- BCsLi2S3 in Pnma, #62: r2SCAN high-frequency dielectric constant ε_∞ (r2SCAN) 3.48
- AlGaTe2 in P-6m2, #187: r2SCAN high-frequency dielectric constant ε_∞ (r2SCAN) 7.29
- Al7GaN8 in Cm, #8: r2SCAN high-frequency dielectric constant ε_∞ (r2SCAN) 4.34
- Li3P2Tb in P-3m1, #164: r2SCAN high-frequency dielectric constant ε_∞ (r2SCAN) 10.27
- Al4B6O15 in R3: r2SCAN high-frequency dielectric constant ε_∞ (r2SCAN) 2.58
- GeO2 in I-42d, #122: r2SCAN high-frequency dielectric constant ε_∞ (r2SCAN) 2.62; vs expt.: GeO2 (P42/mnm): electronic permittivity = 4.1 (in the basal plane)
- CuInSeS in Cc: r2SCAN high-frequency dielectric constant ε_∞ (r2SCAN) 10.52
- O7Sc2Zr2 in Fd-3m, #227: r2SCAN high-frequency dielectric constant ε_∞ (r2SCAN) 4.97
- LaNaO6Zr2 in Imm2, #44: r2SCAN high-frequency dielectric constant ε_∞ (r2SCAN) 4.42
- O12Sc4Zr3 in P-1, #2: r2SCAN high-frequency dielectric constant ε_∞ (r2SCAN) 4.60
- brownmillerite-type Al2Ca2O5: r2SCAN high-frequency dielectric constant ε_∞ (r2SCAN) 3.21
- Ba2F10Mg3 in C2/m, #12: r2SCAN high-frequency dielectric constant ε_∞ (r2SCAN) 2.24
- Rb2Zn2O3 in C2/m: r2SCAN high-frequency dielectric constant ε_∞ (r2SCAN) 3.51
- monoclinic Cu2GeS3: r2SCAN high-frequency dielectric constant ε_∞ (r2SCAN) 11.52
- MgSc2O4 in Imma: r2SCAN high-frequency dielectric constant ε_∞ (r2SCAN) 3.80
- Hf2Se3S3 in Pm: r2SCAN high-frequency dielectric constant ε_∞ (r2SCAN) 7.69